Calculated properties

| formula | symmetry | system | method | remark | result | measured |
|---|---|---|---|---|---|---|
| SbN9 | R-3 | external pressure of 2 GPa | HSE06+D3 | - | a-axis length 7.044 Å; cell length c 18.87 Å; volumetric mass density 3.045 g/cm^3; mean nearest-neighbour (NN) spacing 1.259 Å; shortest bond length from Sb to its first coordination sphere 2.150 Å; longest Sb bond length in the first coordination shell 2.150 Å | - |
| Fe3Co3Ni4 | P3m1 | - | PBEsol | - | a-axis length 2.459 Å; cell length c 20.23 Å; volumetric mass density 9.079 g/cm^3; mean nearest-neighbour (NN) spacing 2.448 Å | - |
| Cr3Au5 | Cmmm | - | PBEsol | not the ground state | a-axis length 7.192 Å; lattice parameter b 8.465 Å; cell length c 4.293 Å; volumetric mass density 14.49 g/cm^3; mean nearest-neighbour (NN) spacing 2.739 Å; shortest bond length from Cr to its first coordination sphere 2.673 Å | - |
| GdNiBi2 | P4/nmm | - | PBEsol | - | a-axis length 4.488 Å; cell length c 9.312 Å; volumetric mass density 11.22 g/cm^3; mean nearest-neighbour (NN) spacing 2.883 Å | - |
| CsCu2P | I4_1/amd | external pressure of 0.5 GPa | HSE06 | - | a-axis length 7.638 Å; cell length c 8.322 Å; volumetric mass density 3.980 g/cm^3; mean nearest-neighbour (NN) spacing 2.546 Å; shortest bond length from Cu to its first coordination sphere 2.175 Å; longest Cu bond length in the first coordination shell 2.175 Å | - |
| Ru3Ga2B2 | Cmmm | ε_[001] = +2.4%, uniaxial | r2SCAN | - | a-axis length 3.021 Å; lattice parameter b 17.67 Å; cell length c 2.985 Å; volumetric mass density 9.675 g/cm^3; mean nearest-neighbour (NN) spacing 2.246 Å; shortest bond length from Ru to its first coordination sphere 2.276 Å | - |
| TiMn2Fe5 | I4/mmm | external pressure of 10 GPa | PBEsol | doubtful | a-axis length 3.431 Å; cell length c 14.18 Å; volumetric mass density 8.697 g/cm^3; mean nearest-neighbour (NN) spacing 2.371 Å; shortest bond length from Ti to its first coordination sphere 2.426 Å; longest Ti bond length in the first coordination shell 2.549 Å | - |
| AuCu3 | I4/mmm | ε_[001] = +1.5%, uniaxial | r2SCAN | - | a-axis length 3.720 Å; cell length c 7.581 Å; volumetric mass density 12.27 g/cm^3; mean nearest-neighbour (NN) spacing 2.630 Å; shortest bond length from Cu to its first coordination sphere 2.630 Å; longest Cu bond length in the first coordination shell 2.655 Å | - |
| Sb4As2SeS2 | P-1 | C2/m-type ordering | PBEsol | - | a-axis length 3.930 Å; lattice parameter b 6.937 Å; cell length c 9.202 Å; volumetric mass density 5.618 g/cm^3; mean nearest-neighbour (NN) spacing 2.706 Å | - |
| Hf2ZrSe6 | R-3 | - | HSE06+D3 | - | a-axis length 6.492 Å; cell length c 19.00 Å; volumetric mass density 6.625 g/cm^3; mean nearest-neighbour (NN) spacing 2.663 Å | - |
| alpha-Ga4GeO8 | - | ε_[010] = +1.5%, uniaxial | r2SCAN | - | a-axis length 12.16 Å; lattice parameter b 3.057 Å; cell length c 9.382 Å; volumetric mass density 5.574 g/cm^3; mean nearest-neighbour (NN) spacing 1.858 Å; shortest bond length from O to its first coordination sphere 1.833 Å | Ga4GeO8 (C2/m): a = 12.169, b = 3.005, c = 9.414 Å (diffraction, on the paper's own axes) |
| Ta2SiSeTe | P3m1 | ε_[1-100] = -2%, uniaxial | r2SCAN+D3(BJ) | - | a-axis length 3.584 Å; cell length c 9.468 Å; volumetric mass density 9.291 g/cm^3; mean nearest-neighbour (NN) spacing 2.578 Å; shortest bond length from Te to its first coordination sphere 2.817 Å; longest Te bond length in the first coordination shell 2.831 Å | - |
| Rb2CdSnTe4 | I-42m | - | PBEsol | - | a-axis length 8.756 Å; cell length c 7.343 Å; volumetric mass density 5.382 g/cm^3; mean nearest-neighbour (NN) spacing 3.016 Å | - |
| Fe2Pt2PdNi2 | C2/m | - | PBEsol | - | a-axis length 8.188 Å; lattice parameter b 3.736 Å; cell length c 5.911 Å; volumetric mass density 13.49 g/cm^3; mean nearest-neighbour (NN) spacing 2.555 Å; conventional unit-cell parameter β 98.91 ° | - |
| Sr4N2HCl | R-3m | - | r2SCAN | - | a-axis length 3.855 Å; cell length c 40.05 Å; volumetric mass density 4.011 g/cm^3; mean nearest-neighbour (NN) spacing 2.699 Å | - |
| SrV2O5 | Pmmn | - | PBEsol | - | a-axis length 3.682 Å; lattice parameter b 11.17 Å; cell length c 5.064 Å; volumetric mass density 4.299 g/cm^3; mean nearest-neighbour (NN) spacing 1.858 Å | - |